As measured, B6O (R-3m) has a volume of 7.37 Å³/atom (diffraction).
Q: What does r²SCAN give for hexaboron monoxide (Cmcm)?
A: The volume is 7.3 Å³ per atom.

Q: What does r2SCAN+rVV10 give for As3KMn4 (P4/mmm)?
A: The volume is 21.5 Å³ per atom.